| Compound | Symmetry | Case | lab value | Functional | Remark | Calculated band gap [eV] |
|---|---|---|---|---|---|---|
| intermetallic FeCo₄ (0001) | P-3m1 | 20.2 Å film | - | HSE06 | - | 0.0 |
| Ti₅WGe₂Si₂ (100) | Cmmm | 7.1 Å film | - | HSEsol | - | 0.0 |
| calcium yttrium aluminum oxide CaY₂AlO | P4/mmm | - | - | optB88-vdW | - | 0.0 |
| intermetallic Sc₄PdCu₂Ga (10-10) | R-3m | 5.3 Å film | - | HSE06 | - | 0.0 |
| Hf3Rh2PdGaAl2 | Amm2 | (010) surface, 6.2 Å film | - | r2SCAN | - | 0.0 |
| Ti₂PSe₂ | R-3m | isolated sheet, 2 layers | - | HSE06+D3(BJ) | - | 0.0 |
| intermetallic SrMgPdAg (11-20) | R3m | 9.2 Å film | - | HISS+SOC | - | 0.0 |
| intermetallic Sc₆Ru₃Ir₂ | Immm | - | - | r2SCAN+SOC | - | 0.0 |
| InAl₄N₄As | I-4 | - | - | PBEsol | - | 1.5 |
| rubidium palladium hydride Rb₂PdH₂ | I4/mmm | - | - | HSE06 | - | 1.7 |
| intermetallic La₆RhCo₂ (11-20) | P-31m | 13.9 Å film | - | r2SCAN+rVV10 | - | 0.0 |
| InSb₅Te₉ | P31m | - | - | HSE12s | - | 0.4 |
| intermetallic Nb₂IrCo₃ | P6₃/mmc | - | - | HSE12s | - | 0.0 |
| alpha-sodium trioxovanadate(V) | - | - | band gap 3.1 eV (powder, 295 K, diffuse reflectance) | HSE06 | - | 5.0 |
| L12 FePd₃ (311) | - | 4.6 Å film | bulk FePd3 (Pm-3m): band gap 0 eV (a metal, no gap) | AM05 | - | 0.0 |
| intermetallic La₃Y₂Au₃ (001) | Immm | 10.9 Å film | - | HSE06 | - | 0.0 |
| intermetallic MnCo₃Al₂ (101) | P4/mmm | 8.0 Å film | - | PBEsol+DMFT | - | 0.0 |
| SnSeTe | C2/m | (110) surface, 7.6 Å film | - | HSE12s+SOC | - | 0.0 |
| cesium silver telluride CsAg₃Te₂ | C2/m | - | - | HSE06 | - | 2.8 |
| intermetallic Mn₂Pd₆Ag (001) | C2/m | 7.8 Å film | - | HSE06 | not the ground state | 0.0 |
| Cd₂SSe (110) | I4₁/amd | 7.8 Å film | - | HISS | - | 1.3 |
| Cs₂GeCl₄Br₂ (100) | I4/mmm | 11.1 Å film | - | r2SCAN | - | 2.1 |
| ScPtIn2 | Cmcm | (001) surface, 3.8 Å film | - | HSEsol | - | 0.0 |
| Pb₅SnS₄Se₂ (10-10) | P-3m1 | 7.3 Å film | - | HSE06 | - | 1.4 |